| crystal | symmetry | system | theory | remark | result | expt. |
|---|---|---|---|---|---|---|
| trigonal ordered Sc0.5Ga0.5N | P3m1 | lattice fixed to that of ScInN2 | DFT-PBE | - | GH 56.81 GPa; modulus of elasticity (Hill average) 138.4 GPa; elastic constant C11 164.4 GPa; elastic constant C12 42.91 GPa; elastic constant C13 44.59 GPa | - |
| tetragonal HfZrBSi | P4/mmm | - | MACE-MPA-0 (machine-learned potential) | - | GH 73.78 GPa; modulus of elasticity (Hill average) 188.8 GPa; elastic constant C11 242.0 GPa; elastic constant C12 170.0 GPa; elastic constant C13 17.34 GPa; elastic constant C33 389.0 GPa | - |
| rock salt burnt lime | Fm-3m | - | DFT-PBE | - | GH 74.35 GPa; modulus of elasticity (Hill average) 180.7 GPa; elastic constant C11 202.4 GPa; elastic constant C12 57.58 GPa; elastic constant C44 75.67 GPa | shear modulus = 81.2 GPa (lime, 298 K, isotropic average), Young's modulus = 200 GPa (ceramic), C11 = 222 GPa (298 K), C12 = 60 GPa, C44 = 81 GPa (NaCl type, single crystal, 298 K) |
| cubic strontium difluoride | Fm-3m | - | DFT-PBEsol | - | GH 34.44 GPa; modulus of elasticity (Hill average) 89.40 GPa; elastic constant C11 125.5 GPa; elastic constant C12 47.76 GPa; elastic constant C44 31.77 GPa; Γ-point frequency of the computational cell's topmost phonon branch 350.7 cm⁻¹ | shear modulus = 35 GPa (298 K, ultrasonic pulse superposition), Young's modulus = 89.1 GPa (300 K, Hill average of single-crystal elastic constants), C11 = 124 GPa (single crystal), C12 = 44 GPa (single crystal), C44 = 31.28 GPa (fluorite, single crystal, 300 K, ultrasonic) |
| cubic KF (potassium fluoride) | Fm-3m | - | DFT-PBE | - | GH 16.72 GPa; modulus of elasticity (Hill average) 42.13 GPa; elastic constant C11 59.37 GPa; elastic constant C12 14.14 GPa; elastic constant C44 13.64 GPa; Γ-point frequency of the computational cell's topmost phonon branch 193.2 cm⁻¹ | shear modulus = 16 GPa, Young's modulus = 41 GPa, C11 = 65.6 GPa (single crystal, 300 K), C12 = 15.2 GPa (single crystal, 300 K), C44 = 12.5 GPa (cubic, single crystal, 298 K) |
| Sr | Fm-3m | - | DFT-PBEsol | - | GH 6.50 GPa; modulus of elasticity (Hill average) 16.64 GPa; elastic constant C11 15.87 GPa; elastic constant C12 10.94 GPa; elastic constant C44 12.15 GPa; νH 0.280 | shear modulus = 6.03 GPa (α (A1), 298 K), Young's modulus = 15.7 GPa (α (A1), 298 K), C11 = 14.7 GPa (single crystal, 298 K), C12 = 9.9 GPa (single crystal, 298 K), C44 = 9.9 GPa (from measured phonon spectra), Poisson's ratio = 0.284 |
| cubic ordered K0.5Na1.5O | Pn-3m | - | WC | - | GH 16.37 GPa; modulus of elasticity (Hill average) 43.51 GPa; Γ-point frequency of the computational cell's topmost phonon branch 411.8 cm⁻¹; mixing energy relative to Na2O and K2O in the Fm-3m structure 63.24 meV atom⁻¹; νH 0.329; longitudinal wave velocity of the polycrystalline aggregate 5.214 km/s | - |
| ε-titanium(II) hydride | - | - | PET-MAD-S 1.6 (machine-learned potential) | doubtful: it relaxed to a cell whose proportions differ from the given one's by over 8% | GH 24.87 GPa; modulus of elasticity (Hill average) 69.64 GPa; elastic constant C11 156.6 GPa; elastic constant C12 82.95 GPa; elastic constant C13 107.8 GPa; elastic constant C33 137.1 GPa | - |
| ZnO | F-43m | +2.25% biaxial strain in the (001) plane | DFT-PBEsol | - | GH 39.23 GPa; modulus of elasticity (Hill average) 107.6 GPa; E_strain 3.032 meV atom⁻¹; νH 0.372; longitudinal wave velocity of the polycrystalline aggregate 5.810 km/s | unstrained ZnO (P63mc): shear modulus = 44.2 GPa, Young's modulus = 125 GPa (polycrystal, 298 K), Poisson's ratio = 0.351 (ceramic, 298 K, 0.5% porosity), longitudinal speed of sound = 5.96 km/s (Voigt-Reuss-Hill average of measured elastic constants) |
| cubic VFe2In | Fm-3m | - | PET-OMAD-S (machine-learned potential) | - | GH 78.51 GPa; modulus of elasticity (Hill average) 209.6 GPa; elastic constant C11 305.0 GPa; elastic constant C12 165.3 GPa; elastic constant C44 84.88 GPa; νH 0.335 | - |
| trigonal Sc2GaN3 | P-3m1 | - | DFT-PBEsol | - | GH 118.2 GPa; modulus of elasticity (Hill average) 300.0 GPa; elastic constant C11 424.0 GPa; elastic constant C12 132.5 GPa; elastic constant C13 102.1 GPa | - |
| tetragonal ordered Mg0.5Cd0.5Se | P-4m2 | - | PET-MAD-S 1.6 (machine-learned potential) | - | GH 17.09 GPa; modulus of elasticity (Hill average) 45.82 GPa; elastic constant C11 75.43 GPa; elastic constant C12 27.50 GPa; elastic constant C13 41.49 GPa; elastic constant C33 59.30 GPa | - |